NiAs-type ScTe (P6_3/mmc), +3% uniaxial deformation along [11-20], cell otherwise fixed by HSE06 => calculated E_gap 0.00 eV
FeCoSn2Si2 (C2) by r2SCAN => calculated E_gap 0.00 eV
Zr2CN4 (P-3m1) by LDA => calculated E_gap 2.06 eV
Al4P3Sb (I-42m) by rev-vdW-DF2 => calculated E_gap 1.11 eV
ordered BaSe1.5S0.5 (P1) by HSE06 => calculated E_gap 1.65 eV
Sn2S2SeTe (P3m1), -1% uniaxial strain along [1-100] by LDA (VWN) => calculated E_gap 0.00 eV
Co-Cu-Al compound Co3CuAl2 (P4mm), +3% biaxial strain in (001), no Poisson relaxation by optB88-vdW => calculated E_gap 0.00 eV
Sc2TeSe (R3m) by r2SCAN-L => calculated E_gap 0.00 eV
Ge3Si5 (I-42m) by HSE12 => calculated E_gap 1.25 eV
WSTe (R3m), -1.5% biaxial strain in (0001), no Poisson relaxation by DD-RSH-CAM => calculated E_gap 1.05 eV
GaIn6N2As5 (R3m) by PBEsol => calculated E_gap 0.00 eV
calcium copper oxide (Ca2CuO3) (Immm), uniaxially strained by -1% along [100] by PBEsol => calculated E_gap 0.00 eV; vs observed: unstrained Ca2CuO3 (Immm): band gap 1.7 eV (electron spectroscopy)
tantalum silicide (TaSi) (I4_1md) by HISS => calculated E_gap 0.00 eV
AgC2N3 (Pnma), +2% biaxial strain in the (001) plane, other dimensions held by HSE06 => calculated E_gap 4.96 eV
Pb2ZnSn3Se6 (C2/m), on the lattice of Pb2CdSn3Se6 by HSE06 => calculated E_gap 0.69 eV
Ru3CN2 (Amm2) by LDA => calculated E_gap 0.00 eV